First-principles data

compound; space group; experiment; functional; result
orthorhombic SnAg2BaSe4; I222, No. 23; volume = 27.81 Å³/atom (298 K, diffraction); r²SCAN+rVV10; volume 27.8 Å³ per atom
GdSeI; Pmmn; -; r²SCAN+D3; "largest atomic moment 6.99 μB; magnetisation 0.00 T; lead of parallel spins over the best other order -4 meV per magnetic atom"